DFT results

| crystal | space group | case | method | remark | result | measured |
|---|---|---|---|---|---|---|
| VNi3Se4 | P-42m | -1% equibiaxial strain in (001) | WC | - | theoretical E_gap 0.0 eV | - |
| V7Rh6 | R-3m | - | r²SCAN | doubtful | DOS within ~0.4 eV of EF 0.937 states/eV per atom; spin polarisation of the electronic states near the Fermi level 9.58 %; largest single-site spin moment (m_max) 1.697 μ_B | - |
| SrMgAg2Ga2 | P-3m1 | - | r²SCAN | - | formation energy -0.3 eV/atom | - |
| Zr5W3 | P4/mmm | - | r²SCAN | - | DOS within ~0.2 eV of EF 1.359 states/eV per atom | - |
| NbNi2Al | P4/mmm | same cell size and shape as NbPd2Al | GGA-PBEsol | - | c13 64.49 GPa; c33 119.2 GPa; c44 75.33 GPa; isotropic Poisson ratio (VRH) 0.257; longitudinal wave velocity of the polycrystalline aggregate 4.892 km s⁻¹; transverse elastic wave velocity in the polycrystal 2.800 km s⁻¹ | - |
| Fe2InSi | P4/mmm | - | WC | - | theoretical E_gap 0.0 eV | - |
| Tl6OSe2 | P-3m1 | - | r²SCAN | - | conduction-band effective mass 0.20 m_e | - |
| Ca2Pt2In | C2/c | +1% biaxial strain in the (100) plane | r2SCAN+SOC | - | DOS within ~0.2 eV of EF 0.340 states/eV per atom | - |
| Nb2FeZn | P4/mmm | - | HSE | - | theoretical E_gap 0.0 eV | - |
| MgMnSe2 | P-4m2 | at 6 GPa | HSE | - | net magnetic moment μ 1.2 μB/atom | - |
| LaAg2SbO2Se2 | P4mm | - | SevenNet-0 (machine-learned potential) | - | volume 20 Å^3/atom | - |
| Pt3AgGa2 | P4/mmm | - | PET-OMAD-S (machine-learned potential) | - | bulk modulus 178 GPa | - |
| ordered Sn0.6Si0.4 | R-3m | - | r²SCAN | - | volume 29 Å^3/atom | - |
| SnSSe | Ima2 | - | PET-OMat-S+D3(BJ) (machine-learned potential) | - | volume 30 Å^3/atom | - |
| Ni3Sn-type Ti3In | - | - | SevenNet-l3i5 (machine-learned potential) | - | volume 18 Å^3/atom | - |
| CuPtI6 | C2/m | - | r2SCAN+D3(BJ) | - | formation energy -0.4 eV/atom | - |
| Ba2MgN6Si6O6 | R-3 | - | r²SCAN | - | volume 14 Å^3/atom | - |
| WC | P4/nmm | - | r²SCAN | - | volume 10 Å^3/atom | WC (P-6m2): volume 10.38 Å³/atom (diffraction) |
| Pt5NiSi6 | C2/m | same cell size and shape as Co5NiSi6 | GGA-PBEsol | - | theoretical E_gap 0.0 eV | - |
| BiSe2 | C2/m | -2.4% [010] uniaxial strain | HSE06+D3 | - | volume 27 Å^3/atom | - |
| ScRhGaAl4 | P4/mmm | - | HSE | - | lowest zone-center optical phonon frequency (negative if imaginary) 132.8 cm-1 | - |
| PtNi4 | I4/mmm | ferromagnetic configuration | GGA-PBEsol | - | net magnetic moment μ 0.5 μB/atom | - |
| Mn3Pd4 | C2/m | - | r²SCAN | not the ground state | calculated density 9.199 g cm⁻³; average nearest-neighbor distance 2.642 Å; a 9.046 Å; b-axis lattice constant 4.004 Å; lattice parameter c 5.931 Å; angle between the a and c axes of the conventional cell 97.06 deg | - |
| rock-salt SnAs | - | - | GGA-PBEsol | without LO-TO splitting | highest Γ-point phonon frequency 95 cm-1 | - |